{"compound": "SrAg2Te2", "space_group": "P-3m1", "method": "DFT (r2SCAN)", "remark": "without LO-TO splitting", "highest optical phonon frequency at Γ [cm⁻¹]": 128}
{"compound": "Ti2Se", "space_group": "P6_3/mmc", "lab value": "Ti2Se (Pnnm): volume = 16.46 Å³/atom (diffraction)", "method": "DFT-LDA", "atomic volume [Å^3/atom]": 17}
{"compound": "BaSr2HfSn2O9", "space_group": "P3m1", "method": "MACE-MPA-0 (machine-learned potential)", "min. optical phonon freq. at Γ (imag. as negative) [cm⁻¹]": -115.6}
{"compound": "V5Si", "space_group": "R-3m", "system": "cell parameters taken from Ti5Si", "method": "DFT (PBEsol)", "remark": "doubtful: a control may not isolate what it is meant to, or may not be quite as described", "density of states within about 0.2 eV of the Fermi energy [states/eV per atom]": 1.330}